DFT results

| Compound | Space group | Theory | Result | experiment |
|---|---|---|---|---|
| rhombohedral LaGdO3 | R3c | r2SCAN | ΔE_f -3.7 eV atom⁻¹ | - |
| cubic NH4MnF3 | P-43m | r2SCAN+rVV10 | computed energy gap 3.2 eV | - |
| rhombohedral CoScN2 | R-3m | HSE06 | computed direct band gap 1.70 eV | - |
| rhombohedral MnO2 | R-3m | r2SCAN | computed direct band gap 2.48 eV | MnO2 (P42/mnm): band gap 0.26 eV (powder) |
| orthorhombic CaSO4 | Cmcm | r2SCAN | ρ 2.73 g/cm^3; E_hull (compound itself excluded from the hull) 40 meV/atom; E_coh per atom 5.09 eV atom⁻¹ | density 2.98 g/cm³ (anhydrite, from specific gravity), cohesive energy 2887.8 kJ/mol (298 K, enthalpy of atomisation at 298.15 K) |
| trigonal LiC3I | P-3 | r2SCAN+rVV10 | ΔE_f -0.5 eV atom⁻¹ | - |
| cubic ScRh2Al | Fm-3m | the RPA on formation and cohesion (on PBEsol's orbitals) | ΔE_f^RPA -1.11 eV atom⁻¹; RPA cohesive energy 5.52 eV atom⁻¹ | - |
| orthorhombic LuYCl6 | Amm2 | HSE06 | computed direct band gap 4.98 eV | - |
| orthorhombic CaFe6P4 | Amm2 | r2SCAN | magnetization M 0.5 Bohr magnetons per atom | - |
| monoclinic LiIn2AlS5 | P21 | PBE | E_coh per atom 3.64 eV atom⁻¹ | - |
| monoclinic Cs2AgGaBr6 | P21/m | r2SCAN+rVV10 | ρ 4.28 g/cm^3; E_hull (compound itself excluded from the hull) 58 meV/atom; E_coh per atom 2.96 eV atom⁻¹ | - |
| tetragonal Ni4PdPt | P4/mmm | r2SCAN | ΔE_f 0.0 eV atom⁻¹ | - |
| cubic perovskite CsSnCl3 | - | DD-RSH-CAM with spin-orbit coupling | computed energy gap 1.2 eV | band gap 2.83 eV (cubic perovskite, powder, 300 K, UV-visible diffuse reflectance) |
| cubic MgTiCo2 | Fm-3m | PBE | ρ 6.05 g/cm^3; E_hull (compound itself excluded from the hull) 29 meV/atom; E_coh per atom 4.42 eV atom⁻¹; DOS(E_F) 0.20 per eV per atom | - |
| Ba2NiWO6 | Fm-3m | r2SCAN+U | modulus of rigidity (G) 76.8 GPa; E-modulus 196 GPa | - |
| rhombohedral ordered InBr0.25Cl0.75 | R3 | r2SCAN+rVV10 | ρ 4.54 g/cm^3; E_coh per atom 2.91 eV atom⁻¹ | - |
| trigonal KSr2SbI2 | P-3m1 | r2SCAN | magnetization M 0.0 Bohr magnetons per atom | - |
| LuAlO3 | R3c | HSE06 | cell volume per atom 10 Å³ per atom | - |
| orthorhombic CsLuMnSe3 | Cmcm | HSE06 | computed energy gap 3.1 eV | - |
| rhombohedral LiTlPo | R-3m | HSE06 | computed direct band gap 1.53 eV | - |
| CsTlO2 | R-3m | AFQMC on cohesion (with the RPA's size correction) | auxiliary-field QMC cohesive energy E_coh 3.23 eV atom⁻¹; ratio of the correlation contribution to the total cohesive energy 67 % | - |
| monoclinic CrAsTe3 | P21/m | r2SCAN+rVV10 | ρ 6.17 g/cm^3; E_hull (compound itself excluded from the hull) -6 meV/atom; E_coh per atom 3.10 eV atom⁻¹ | - |
| tetragonal Cs2SF6 | P4mm | r2SCAN | ΔE_f -2.2 eV atom⁻¹ | - |
| Li3ScCl6 | C2/m | PBE | ΔE_f -2.0 eV atom⁻¹ | - |